DFT results

## Ta2WN3 (P-62m)
PBEsol results
electronic DOS in a window of about ±0.2 eV centered on the Fermi energy: 0.486 states/eV per atom
shear modulus (VRH average): 144.7 GPa
VRH Young's modulus: 380.0 GPa
second-order elastic constant C11: 494.1 GPa
second-order elastic constant C12: 277.6 GPa
second-order elastic constant C13: 214.7 GPa

## SrAl2Si2 (P-3m1)
r2SCAN results
electronic DOS in a window of about ±0.2 eV centered on the Fermi energy: 0.086 states/eV per atom

## NiCu (R-3m), in the unit cell of PtCu
WC results
remark: doubtful
electronic DOS in a window of about ±0.2 eV centered on the Fermi energy: 1.137 states/eV per atom
spin polarisation near the Fermi level: -54.89 %

## titanium(III) phosphide (P6_3/mmc)
PBEsol results
electronic DOS in a window of about ±0.2 eV centered on the Fermi energy: 0.739 states/eV per atom
ħω_p (directional average): 3.878 eV
in-plane Drude plasma frequency: 3.493 eV
Drude plasma frequency for light polarized along c: 4.550 eV
direction-averaged resistivity scaling figure of merit (ρ0λ): 11.65 10⁻¹⁶ Ω m²
(ρλ)_ab: 14.49 10⁻¹⁶ Ω m²

## AlB2-type niobium diboride, at p = 2 GPa
LDA (VWN)+SOC results
electronic DOS in a window of about ±0.2 eV centered on the Fermi energy: 0.340 states/eV per atom
mean Fermi speed: 8.251 10⁵ m/s

## cubic titanium(II) hydride, at p = 3 GPa
PBE results
electronic DOS in a window of about ±0.2 eV centered on the Fermi energy: 0.573 states/eV per atom
mean Fermi speed: 1.920 10⁵ m/s

## ZrHfN2 (R-3m), in the unit cell of ZrTiN2
vdW-DF2 results
electronic DOS in a window of about ±0.2 eV centered on the Fermi energy: 0.286 states/eV per atom
mean Fermi speed: 9.445 10⁵ m/s

## D022 tantalum trialuminide (I4/mmm)
PBE results
electronic DOS in a window of about ±0.2 eV centered on the Fermi energy: 0.164 states/eV per atom
mean Fermi speed: 3.464 10⁵ m/s

## Mg2FeCl6 (Fm-3m)
PBEsol results
electronic DOS in a window of about ±0.2 eV centered on the Fermi energy: 0.447 states/eV per atom
spin polarisation near the Fermi level: -71.61 %
max. atomic spin moment ms: 0.336 Bohr magnetons

## MoSi2-type Ti2Pd (I4/mmm)
r2SCAN results
electronic DOS in a window of about ±0.2 eV centered on the Fermi energy: 0.588 states/eV per atom
mean Fermi speed: 4.475 10⁵ m/s
ħω_p (directional average): 4.574 eV
in-plane Drude plasma frequency: 4.851 eV
Drude plasma frequency for light polarized along c: 3.961 eV
direction-averaged resistivity scaling figure of merit (ρ0λ): 11.31 10⁻¹⁶ Ω m²

## alpha-elemental tin, (110) in-plane biaxial strain of +2.25%
PW91 results
electronic DOS in a window of about ±0.2 eV centered on the Fermi energy: 0.106 states/eV per atom
strain energy per atom: 8.028 meV/atom
mean in-plane stress σ∥ (positive = tensile): 1.540 GPa

## WMo2Pt (P4/mmm)
PBE results
electronic DOS in a window of about ±0.2 eV centered on the Fermi energy: 0.830 states/eV per atom
mean Fermi speed: 5.843 10⁵ m/s

## RhIrAl2 (P4/mmm), in the unit cell of RhNiAl2
PBEsol results
electronic DOS in a window of about ±0.2 eV centered on the Fermi energy: 0.259 states/eV per atom
mean Fermi speed: 4.659 10⁵ m/s

## niobium(II) oxide (Pm-3m), at p = 3 GPa
PBEsol results
remark: doubtful
electronic DOS in a window of about ±0.2 eV centered on the Fermi energy: 0.365 states/eV per atom

## AgAl (Pmmn)
PBE results
electronic DOS in a window of about ±0.2 eV centered on the Fermi energy: 0.258 states/eV per atom
mean Fermi speed: 9.213 10⁵ m/s

## GaAlSb2 (R-3m)
PBEsol results
electronic DOS in a window of about ±0.2 eV centered on the Fermi energy: 0.531 states/eV per atom
mean Fermi speed: 8.958 10⁵ m/s
shear modulus (VRH average): 17.96 GPa
VRH Young's modulus: 49.31 GPa
second-order elastic constant C11: 90.39 GPa
second-order elastic constant C12: 41.03 GPa

## B2 rhodium aluminide, at p = 1.5 GPa
r2SCAN results
electronic DOS in a window of about ±0.2 eV centered on the Fermi energy: 0.237 states/eV per atom
mean Fermi speed: 6.169 10⁵ m/s
ħω_p (directional average): 4.992 eV
direction-averaged resistivity scaling figure of merit (ρ0λ): 17.38 10⁻¹⁶ Ω m²

## D022 vanadium trialuminide (I4/mmm)
LDA results
remark: doubtful
electronic DOS in a window of about ±0.2 eV centered on the Fermi energy: 0.196 states/eV per atom

## CsBi (P4/mmm)
LDA results
electronic DOS in a window of about ±0.2 eV centered on the Fermi energy: 0.438 states/eV per atom
mean Fermi speed: 8.689 10⁵ m/s

## fluorite-type lutetium dihydride, at p = 4 GPa
LDA results
electronic DOS in a window of about ±0.2 eV centered on the Fermi energy: 0.188 states/eV per atom
mean Fermi speed: 7.193 10⁵ m/s
ħω_p (directional average): 5.229 eV
direction-averaged resistivity scaling figure of merit (ρ0λ): 13.22 10⁻¹⁶ Ω m²

## LaAuGe (P63mc), at 1 GPa
LDA results
remark: doubtful
electronic DOS in a window of about ±0.2 eV centered on the Fermi energy: 0.285 states/eV per atom

## C15 HfZn2 (Fd-3m), +1.6% biaxial strain in the (001) plane
LDA results
electronic DOS in a window of about ±0.2 eV centered on the Fermi energy: 1.106 states/eV per atom
strain energy per atom: 6.722 meV/atom
mean in-plane stress σ∥ (positive = tensile): 4.280 GPa

## YAg2Cd (Fm-3m)
LDA results
electronic DOS in a window of about ±0.2 eV centered on the Fermi energy: 0.645 states/eV per atom
mean Fermi speed: 5.289 10⁵ m/s

## YIr2Si2 (I4/mmm)
PBEsol+SOC results
electronic DOS in a window of about ±0.2 eV centered on the Fermi energy: 0.349 states/eV per atom

## CuPt (P-6m2)
LDA results
electronic DOS in a window of about ±0.2 eV centered on the Fermi energy: 0.405 states/eV per atom
mean Fermi speed: 7.739 10⁵ m/s

## TaVC2 (P3m1), on the lattice of TaSiC2
PBEsol results
electronic DOS in a window of about ±0.2 eV centered on the Fermi energy: 0.802 states/eV per atom
mean Fermi speed: 3.092 10⁵ m/s
ħω_p (directional average): 4.744 eV
in-plane Drude plasma frequency: 3.655 eV
Drude plasma frequency for light polarized along c: 6.387 eV
direction-averaged resistivity scaling figure of merit (ρ0λ): 8.529 10⁻¹⁶ Ω m²

## AlB2-type tantalum diboride, at p = 3 GPa
PBE results
electronic DOS in a window of about ±0.2 eV centered on the Fermi energy: 0.349 states/eV per atom
mean Fermi speed: 8.559 10⁵ m/s

## HfMoC (P3m1)
WC results
electronic DOS in a window of about ±0.2 eV centered on the Fermi energy: 0.682 states/eV per atom
mean Fermi speed: 2.194 10⁵ m/s

## LaZn (Pm-3m)
LDA results
electronic DOS in a window of about ±0.2 eV centered on the Fermi energy: 0.975 states/eV per atom
mean Fermi speed: 4.531 10⁵ m/s

## beryllium (P6_3/mmc)
LDA results
electronic DOS in a window of about ±0.2 eV centered on the Fermi energy: 0.059 states/eV per atom
ħω_p (directional average): 5.597 eV
in-plane Drude plasma frequency: 5.992 eV
Drude plasma frequency for light polarized along c: 4.709 eV
direction-averaged resistivity scaling figure of merit (ρ0λ): 19.65 10⁻¹⁶ Ω m²
(ρλ)_ab: 17.61 10⁻¹⁶ Ω m²

## Al (Fm-3m)
r2SCAN results
electronic DOS in a window of about ±0.2 eV centered on the Fermi energy: 0.357 states/eV per atom
mean Fermi speed: 15.30 10⁵ m/s
ħω_p (directional average): 12.33 eV
direction-averaged resistivity scaling figure of merit (ρ0λ): 5.399 10⁻¹⁶ Ω m²
experiment: plasma energy 15 eV, product of resistivity and mean free path 7.6 10⁻¹⁶ Ω m² (single crystal, by Fuchs' model, residual resistivity against thickness)

## NiAs-type VP (P63/mmc)
r2SCAN results
electronic DOS in a window of about ±0.2 eV centered on the Fermi energy: 0.619 states/eV per atom
mean Fermi speed: 2.384 10⁵ m/s